Computed values

## Mg2 P2 Sn1 Te1 (I-4m2, No. 119)
r2SCANh results
theoretical direct band gap: 1.60 eV
crystallographic density Dx: 3.61 g/cm³
E_hull (compound itself excluded from the hull): 45 meV/atom

## tetragonal silicon disulfide (I-42d, No. 122)
HSE results
theoretical direct band gap: 4.04 eV

## Be3 O4 Zn1 (P-43m, No. 215)
r2SCANh results
theoretical direct band gap: 6.09 eV
crystallographic density Dx: 4.08 g/cm³

## Ag2 Cd1 Se4 Si1 (I-42m, No. 121)
HSE results
theoretical direct band gap: 1.46 eV

## MgAl2S4 (magnesium thioaluminate) (I-4, No. 82)
HSE results
theoretical direct band gap: 4.52 eV
measured: MgAl2S4 (Pnma): optical gap = 4.33 eV (at 13 K, by optical absorption, on a single crystal)

## Cu2 O2 Pb1 (C2/c, No. 15)
HSE results
theoretical direct band gap: 1.72 eV
measured: band gap = 1.7 eV (powder, optical measurement)

## Cl6 Cu1 Sb1 (R3, No. 146)
HSE results
theoretical direct band gap: 1.57 eV

## Zn2As2O7 (zinc pyroarsenate) (C2/m, No. 12)
r²SCAN results
theoretical direct band gap: 3.26 eV

## CoCl2 (Fm-3m)
HSE results
theoretical direct band gap: 3.55 eV
measured: CoCl2 (R-3m): optical gap = 3.35 eV (single crystal, charge-transfer absorption edge)

## Au1 O1 Rb1 (I4/mmm, No. 139)
HSE results
theoretical direct band gap: 2.81 eV

## BaPb2TeO6 (C2/m)
r2SCANh results
theoretical direct band gap: 3.38 eV
crystallographic density Dx: 7.89 g/cm³
E_hull (compound itself excluded from the hull): 81 meV/atom

## Ba3 Cu2 Ge7 S18 (P1, No. 1)
HSEsol results
theoretical direct band gap: 2.33 eV
crystallographic density Dx: 3.99 g/cm³
E_hull (compound itself excluded from the hull): 30 meV/atom

## RbFeCl4 (rubidium tetrachloroferrate(III)) (R3, No. 146)
r2SCAN+U+rVV10 results
theoretical direct band gap: 1.67 eV

## Cs2 Pb2 S3 (I213, No. 199)
r2SCAN+rVV10 results
theoretical direct band gap: 1.70 eV

## Fe1 Mn1 Se2 (P-3m1, No. 164)
HSE results
theoretical direct band gap: 2.12 eV

## Rb3Li2Mn3O8 (C2/m)
r2SCAN+U results
theoretical direct band gap: 0.65 eV